Simulation summary

NbWS2Te2 in Pm, monoclinic by PBE+D3(BJ) -> mean atomic volume 21.2 Å3/atom
wolframite InTaO4 in P2/c by DFT-PBEsol -> mean atomic volume 12.1 Å3/atom; vs measured: volume = 11.98 Å³/atom (diffraction)
Sc2In2AlGaN6 in Cm, monoclinic by DFT-PBEsol -> mean atomic volume 11.1 Å3/atom
alpha-lead(II) oxide by DFT (LDA) -> mean atomic volume 18.8 Å3/atom; vs measured: volume = 19.63 Å³/atom (78 K, diffraction)
CsKAgInBr6 in F-43m, cubic by DFT-PBEsol -> mean atomic volume 32.1 Å3/atom
Sr2HfTiO6 in P4/mbm, tetragonal by DFT-PBEsol -> mean atomic volume 12.6 Å3/atom
ReSTe in F-43m, cubic by DFT-PBEsol -> mean atomic volume 21.0 Å3/atom; vs measured: volume = 21.19 Å³/atom (diffraction)
Cu2InAlO4 in P-3m1, trigonal by DFT-PBE -> mean atomic volume 12.2 Å3/atom
AlGaTeSe in P3m1, trigonal by PBE+D4 -> mean atomic volume 27.3 Å3/atom
ScFeO3 in R32, rhombohedral by DFT-PBE (remark: not the ground state) -> mean atomic volume 11.3 Å3/atom
AlBN2 in P-4m2, tetragonal by PET-OMAD-S (machine-learned potential) -> mean atomic volume 8.1 Å3/atom
Mg4ZnCd3Te8 in R3m, rhombohedral by PBE+D4 -> mean atomic volume 33.4 Å3/atom